Computed values

compound, space group, case, lab value, functional, remark, result
La7In, "Fm-3m, #225", -, -, GGA-PBEsol, without LO-TO splitting, top optical phonon 102 cm⁻¹
4H-SnS2, -, -, "band gap = 2.22 eV (4-layer polytype, optical absorption)", HSE06+D3(BJ), -, calculated band gap 2.17 eV
RhCo5, "P4/mmm, #123", -, -, r²SCAN+rVV10, -, energy of formation 0.01 eV per atom
HfRuCoAl, F-43m, -, -, HSEsol, doubtful, calculated band gap 0.55 eV
Ba2NBr, "R-3m, #166", -, -, r²SCAN, -, energy of formation -1.52 eV per atom
Sc4ZrC4, I4/m, -, -, SevenNet-0 (machine-learned potential), -, lowest optical phonon at the zone centre (negative if imaginary) 136.4 cm⁻¹
GaAlSb2, "P21/m, #11", -, -, GGA-PBEsol, -, volume 29.3 Å³ per atom
Mo2PtB2, "Immm, #71", -, -, GGA-PBEsol, -, bulk modulus 310 GPa
CdHg2SeTe2, P3m1, -, -, LDA, -, energy of formation -0.20 eV per atom
Hf3TiO8, "Immm, #71", with the lattice vectors of Hf3SiO8, -, GGA-PBEsol, -, mean electronic relative permittivity 5.475; long-wavelength refractive index (mean over directions) 2.340
Al2Ga3N4P, Imm2, -, -, HSE06, -, longitudinal speed of sound in a polycrystal 7.981 km/s; transverse speed of sound in a polycrystal 4.577 km/s; elastic Debye temperature 652.2 K
AgC2N3, "Pnma, #62", +1% (001) biaxial strain, -, B1WC, -, calculated band gap 4.90 eV